Computed values

According to OFR2, tetragonal S1 Si1 Zr1 (P4/nmm) has an enthalpy of formation of -1.32 eV per atom.
According to optB86b-vdW, hexagonal C1 Cr2 Ga1 (P63/mmc) has an enthalpy of formation of -0.17 eV per atom.
At the DFT (LDA) level, tetragonal Ba1 Nd2 O5 Zn1 (I4/mcm) shows an optical permittivity ε_opt of 4.87.
According to revTPSS, zincblende AlAs (F-43m) has an enthalpy of formation of -0.47 eV per atom. As measured, AlAs (F-43m) has a formation enthalpy of -116.3 kJ/mol, or -0.6027 eV/atom (298.15 K).
At the BLYP level, orthorhombic K2 O2 (Cmce) shows an a-axis lattice constant of 6.882 angstrom, a b of 7.145 angstrom and a c-axis length of 6.636 angstrom. When K2 O2 (Cmce) is measured, a = 6.736, b = 7.001, c = 6.479 Å (diffraction, on the paper's own axes).
At the HSEsol level, ThS (Fm-3m) shows an a-axis lattice constant of 5.651 angstrom. Experimentally, ThS (Fm-3m) has a = 5.682 Å (face-centred cubic).
According to BEEF-vdW, Fe3Al (Fm-3m) has an a-axis lattice constant of 5.783 angstrom. In the lab, it shows a = 5.792 Å (BiF3 type (D03)).
At the r2SCAN+D4, with HSE06's ε∞ level, spinel CdCr2Se4 (Fd-3m) shows a low-frequency dielectric constant of 11.2. Experimentally, it has a static permittivity of 14.2 (spinel, 295 K).
According to hybrid DFT (HSE06), brucite Mg(OH)2 (P-3m1) (remark: the highest of several in any direction) has an ω_LO(Γ) of 3922 cm-1.
At the rev-vdW-DF2 level, NbRh3 (Pm-3m) shows a c33 of 420 GPa, a c44 of 189 GPa and a c66 of 189 GPa.
According to DFT-PBE, hexagonal H9 K2 Re1 (P-62m) has a V/N of 12.5 Å³ per atom. In experiments on H9 K2 Re1 (P-62m), the volume is 12.23 Å³/atom (diffraction).
According to PET-MAD (a learned potential that was trained on r2SCAN), at its own relaxed structure and not DFT's, L12 ScAl3 has an enthalpy of formation of -0.48 eV per atom. As measured, ScAl3 (Pm-3m) has a formation enthalpy of -174 kJ/mol, or -0.451 eV/atom (L12 ordered cubic, 300 K).